Simulation summary

PBEsol predicts that antiperovskite Sr3SnO [Pm-3m] has a ρ_calc of 4.972 g/cm^3, an average nearest-neighbour interatomic distance of 2.762 Å, a lattice parameter a of 5.102 Å and an average distance from Sn to its 12 nearest neighbors of 3.607 Å. In experiments on it, the density is 4.78 g/cm³ (perovskite type) and a = 5.137 Å (300 K, synchrotron powder XRD).

r²SCAN gives Ca2LaFe3O9 [P-3m1] a ρ_calc of 5.334 g/cm^3, an average nearest-neighbour interatomic distance of 2.053 Å, a lattice parameter a of 5.379 Å, a unit cell dimension c of 6.592 Å and an average distance from Ca to its 12 nearest neighbors of 2.694 Å.

r²SCAN predicts that Zr4SnSiGe2 [Cm] has a ρ_calc of 6.976 g/cm^3, an average nearest-neighbour interatomic distance of 2.707 Å, a lattice parameter a of 10.95 Å, a b of 7.990 Å, a unit cell dimension c of 9.001 Å and an angle β between the conventional lattice vectors a and c of 127.4 deg.

PBEsol predicts that La4ZnCd2HgSi4 [C2] has a ρ_calc of 6.798 g/cm^3, an average nearest-neighbour interatomic distance of 2.729 Å, a lattice parameter a of 6.116 Å, a b of 15.14 Å, a unit cell dimension c of 6.112 Å and an angle β between the conventional lattice vectors a and c of 91.14 deg.

r²SCAN gives Lu6In2S7O5 [P1] a ρ_calc of 6.780 g/cm^3, an average nearest-neighbour interatomic distance of 2.291 Å, a lattice parameter a of 6.928 Å, a b of 7.376 Å, a unit cell dimension c of 7.616 Å and an average distance from O to its 4 nearest neighbors of 2.329 Å.

r²SCAN predicts that VAsTe [Immm] has a ρ_calc of 7.041 g/cm^3, an average nearest-neighbour interatomic distance of 2.622 Å and an average distance from V to its 9 nearest neighbors of 2.777 Å.

HSE06 gives Zn2SiGeP3Sb [P1] a ρ_calc of 4.312 g/cm^3, an average nearest-neighbour interatomic distance of 2.338 Å, a lattice parameter a of 5.583 Å, a b of 5.632 Å, a unit cell dimension c of 6.711 Å and an average distance from Si to its 4 nearest neighbors of 2.339 Å.

r²SCAN+D3(BJ) predicts that In2Ga2TeS5 [Cm] has a ρ_calc of 4.540 g/cm^3, an average nearest-neighbour interatomic distance of 2.362 Å, a lattice parameter a of 19.88 Å, a b of 3.885 Å, a unit cell dimension c of 6.223 Å and an angle β between the conventional lattice vectors a and c of 90.71 deg.